First-principles data

| Crystal | Space group | Functional | Result | experiment |
|---|---|---|---|---|
| AuCu2Pd | I4/mmm, #139 | r2SCAN | field gradient Vzz (Pd) 2.59 ×10²¹ V/m²; field gradient's asymmetry (Pd) 0.00; quadrupole coupling size (Pd) 41.3 MHz; highest NQR line (Pd) 12.4 MHz; field gradient Vzz (Cu) -0.81 ×10²¹ V/m²; field gradient's asymmetry (Cu) 0.00 | - |
| Ba4MgIr3O12 | R-3m | r2SCAN | mean Bader charge (Ba) 1.62 e; mean Bader charge (Mg) 1.78 e; mean Bader charge (Ir) 1.80 e; mean Bader charge (O) -1.14 e | - |
| Tb2O3 | Ia-3, #206 | r2SCAN | bulk modulus 153 GPa | bulk modulus 148 GPa (C-type cubic bixbyite, powder, 300 K, high-pressure XRD) |
| In3Au2PtScY2 | Amm2, #38 | r2SCAN | mean interband ε2 from 800 to 2500 nm 23 | - |
| KAg2LaCl6 | R3 | r²SCAN+rVV10 | band centre from the valence band top (filled shells, La 4f) -2.40 eV; electrons per atom (filled shells, Cl 3p) 5.6; band centre from the valence band top (filled shells, Cl 3p) -2.91 eV | - |
| GaZn3Ir2Sr2 | Cm, #8 | r2SCAN | colour CIELAB (L*) 81; colour CIELAB (a*) -2; colour CIELAB (b*) 5; colour CIELAB (C*) 5 | - |
| GaZnMg14 | P-6m2, #187 | r2SCAN | reflectance (450 nm) 90 %; reflectance (550 nm) 90 %; reflectance (633 nm) 89 %; reflectance (650 nm) 89 % | - |
| Ni8Mn3Sc | P3m1, #156 | r2SCAN | field gradient Vzz (Sc) -0.06 ×10²¹ V/m²; field gradient's asymmetry (Sc) 0.00; quadrupole coupling size (Sc) 0.339 MHz; highest NQR line (Sc) 0.073 MHz | - |